Computed values

crystal	symmetry	case	observed	method	remark	result
tetragonal sodium calcium chloride Na3Ca2Cl7	I4/mmm	-	-	MACE-MPA-0 (machine-learned potential)	-	volume 30.5 Å³ per atom
SiGe	P21	-	-	DFT (PBEsol)	-	lattice constant a 5.786 Å; lattice constant b 6.779 Å; lattice constant c 5.796 Å; density 4.413 g/cm³; mean distance to the nearest neighbour 2.408 Å; β of the conventional cell 90.10 °
tetragonal calcium nickel antimonide Ca5Ni2Sb	I4/mcm	-	-	DFT (PBE)	-	formation energy -0.40 eV per atom
TiTa3Co8	P-4m2	-3% biaxial strain in the (001) plane	-	DFT (PBEsol)	doubtful	energy relative to the unstrained cell 31.65 meV/atom
CuPt-type GaAs0.5Sb0.5	-	at 6 GPa	-	PET-OMat-S (machine-learned potential)	-	volume 24.5 Å³ per atom
rhombohedral ordered Mg0.5Zn0.5O	R-3m	+0.75% biaxial strain in the (0001) plane	-	DFT (PBEsol)	-	energy relative to the unstrained cell 1.170 meV/atom; mean in-plane stress, positive in tension 2.535 GPa
AuNiPdSn	P3m1	-	-	SevenNet-l3i5 (machine-learned potential)	-	lowest optical phonon at the zone centre (negative if imaginary) 64.27 cm⁻¹
WTe2	-	sheet, +1.6% biaxial strain in its plane	-	DFT (PBEsol)	-	ionization potential 4.82 eV
Pb2ZrTiO6	P4mm	-3% biaxial strain in the (100) plane, other dimensions held	-	PET-MAD-S 1.6+D3(BJ) (machine-learned potential)	-	energy relative to the unstrained cell 22.82 meV/atom; mean in-plane stress, positive in tension -9.935 GPa
VCo2Al	Fm-3m	-	ordered moment = 0.92 μB (for Co)	r2SCAN meta-GGA	-	density of states within about 0.2 eV of the Fermi level 0.307 states/eV per atom; mean Fermi velocity 3.241 10⁵ m/s; spin polarisation near the Fermi level 98.69 %; largest spin moment on one atom 1.117 μB
hexagonal tungsten nitride WN	P6_3mc	+3% shear strain between [0001] and [1-100]	-	DFT (PBEsol)	-	density of states within about 0.2 eV of the Fermi level 0.673 states/eV per atom; mean Fermi velocity 3.877 10⁵ m/s; energy relative to the unstrained cell 2.094 meV/atom; shear stress 1.875 GPa
monoclinic ordered Ge0.25Si0.75O2	C2	-0.8% biaxial strain in the (001) plane	-	DFT-LDA	-	hole mass (harmonic mean over directions) 2.325 m_e; energy relative to the unstrained cell 0.395 meV/atom; mean in-plane stress, positive in tension -0.411 GPa
rhombohedral ordered PbSi1.5Ge2.5	R3m	-	-	PET-MAD-S 1.6 (machine-learned potential)	-	formation energy 0.19 eV per atom
monoclinic niobium tungsten platinum silicide Nb3WPt4Si4	Pm	-	-	DFT (PBE)	doubtful: it includes the strain energy of another functional's geometry	formation energy -0.65 eV per atom
tetragonal Mg4CGe	P4/mmm	-	-	DFT (PBE)	-	formation energy 0.12 eV per atom
trigonal Ga3PSb2	P3m1	at 3 GPa	-	DFT (PBE)	-	lattice constant a 4.141 Å; lattice constant c 20.55 Å; density 5.264 g/cm³; mean distance to the nearest neighbour 2.504 Å; shortest distance from Sb to its first shell of neighbours 2.582 Å; longest distance from Sb to its first shell of neighbours 2.656 Å
MgCdAlGa3O8	R3m	-	-	WC	doubtful: it includes the strain energy of another functional's geometry	formation energy -2.15 eV per atom
tungstenite (WS2)	P6_3/mmc	-1.5% uniaxial strain along [11-20]	WS2 (P63/mmc): highest zone-centre phonon = 438 cm⁻¹ (at 300 K, by infrared reflectance, on a pressed pellet)	GFN1-xTB (tight binding)	doubtful: it relaxed to a cell whose proportions differ from the given one's by over 8%; without LO-TO splitting	highest zone-center phonon frequency 453 cm⁻¹
Ni	Fm-3m	spins ferromagnetic	Ni (fcc, Fm-3m): ordered moment = 0.6 μB (for Ni, 0 K, neutron diffraction)	DFT-LDA	-	density of states within about 0.4 eV of the Fermi level 1.552 states/eV per atom; spin polarisation near the Fermi level -64.81 %; largest spin moment on one atom 0.638 μB
tetragonal strontium niobium titanium oxide Sr2NbTiO6	P4/mmm	-	-	MACE-MPA-0 (machine-learned potential)	-	volume 13.0 Å³ per atom
Pt2IrIn	P4/mmm	-	-	DFT (PBEsol)	-	elastic Debye temperature 303.8 K
cassiterite (SnO2)	-	-	band gap = 3.6 eV (300 K, optical)	GW (G0W0 from PBE)	-	theoretical band gap 2.40 eV
hexagonal tin bismuth fluoride SnBiF	P-6m2	-	-	PET-MAD-S 1.6 (machine-learned potential)	-	volume 21.8 Å³ per atom
tetragonal cerium iron cobalt phosphide CeFeCoP2	I-4m2	-	-	r2SCAN meta-GGA	doubtful: it includes the strain energy of another functional's geometry	formation energy -0.92 eV per atom